Calculated properties

Within SevenNet-0 (machine-learned potential), Hf3CoNiSi3 [Amm2] is found to have a lowest optical phonon frequency at Γ (imaginary shown as negative) of 51.02 1/cm. Within rigid-ion Morse (force field), MgSiO3 [Pbcn] (biaxially strained by +2.4% in the (001) plane) is found to have an energy difference ΔE with respect to the unstrained lattice of 6.787 meV per atom and a direction-averaged in-plane stress σ_ip (positive for tension) of 3.807 GPa. zinc-blende AlN (under uniaxial strain of -2% in the [001] direction) was studied in CHGNet 0.3.0+D3(BJ) (machine-learned potential), where its V/N equals 10 A^3/atom. As measured, unstrained AlN (P63mc) has a volume of 10.43 Å³/atom (diffraction). Hg4Te2SeS [Cm] was studied in PBEsol, where its enthalpy of formation equals 0.0 eV per atom. Within PBE, TiTaSiGe [Pmm2] (+1.6% biaxial strain in the (010) plane) is found to have a density of electronic states g(E) within roughly 0.2 eV on either side of the Fermi level of 0.496 states/eV per atom. Within PBE, Ti5C2N3 [C2/m] (remark: doubtful: it includes the strain energy of another functional's geometry) is found to have an enthalpy of formation of -1.4 eV per atom. NiCu4 [R-3m] (under uniaxial strain of -1.2% in the [0001] direction) was studied in PBEsol, where its a-axis length equals 2.503 Å, its length of lattice vector c equals 30.36 Å, its D_calc equals 9.462 g/cc, its average nearest-neighbor distance equals 2.478 Å, its minimum distance from Ni to its nearest neighbors equals 2.463 Å and its maximum first-shell Ni–neighbour separation r_max equals 2.503 Å. CuPt-ordered InGaP2 (under uniaxial strain of +1.5% in the [0001] direction) was studied in PW91, where its V/N equals 24 A^3/atom. Tm2Co3Si5 [Ibam] was studied in PBE, where its enthalpy of formation equals -0.8 eV per atom. Within PBE, ZrNiH2 [Cmmm] (remark: doubtful: it includes the strain energy of another functional's geometry) is found to have an enthalpy of formation of -0.3 eV per atom. Within PBE, PtCuSn2 [Pnnm] (+3% biaxial strain in the (001) plane) is found to have a V/N of 20 A^3/atom. Within LDA, Sc2Ge2S5 [P-3m1] is found to have a directionally averaged hole effective mass (harmonic mean) of 0.610 mₑ. L12 Pt3Sn [Pm-3m] was studied in LDA, where its density of electronic states g(E) within roughly 0.2 eV on either side of the Fermi level equals 0.287 states/eV per atom and its mean Fermi velocity ⟨v_F⟩ equals 3.193 10⁵ m/s. Within SevenNet-0 (machine-learned potential), PdTi3Ge2Si2 [Pm] (remark: doubtful: it relaxed to a cell whose proportions differ from the given one's by over 8%) is found to have a V/N of 16 A^3/atom. GaAl2Br9 [P-3m1] was studied in PBE (remark: doubtful), where its density of electronic states g(E) within roughly 0.4 eV on either side of the Fermi level equals 0.317 states/eV per atom. Within mBJ, monoclinic ZrO2 [P21/c] is found to have a calculated minimum direct energy gap of 4.652 eV. Measurements on it find a smallest direct gap of 5.3 eV (monoclinic, electron energy loss spectroscopy).